DFT results

Q: What does GW (G0W0@PBEsol) give for cubic ZrBaO3 ((001) biaxial strain, ε = +1.5%)?
A: The calculated smallest valence-to-conduction band gap at the same k-point is 4.806 eV.
In the lab, unstrained ZrBaO3 (cubic perovskite, Pm-3m) shows a smallest direct gap of 4.86 eV (UV-visible transmittance).

Q: What does PET-OMat-S+D3(BJ) (machine-learned potential) give for KNaNiF4 (space group I4mm) (+1% uniaxial strain along [110])?
A: The average volume per atom is 14.2 Å³ per atom.

Q: What does HSE06@PBE give for orthorhombic GaB2P3 (space group No. 36) ((100) biaxial strain, ε = +2.4%)?
A: The calculated band gap is 0.77 eV.

Task: estimate the DFT (PBE) result for a two-dimensional crystal of ordered ZrS0.25Se1.75 (+3% in-plane biaxial strain).
Answer: CBM depth below vacuum 5.06 eV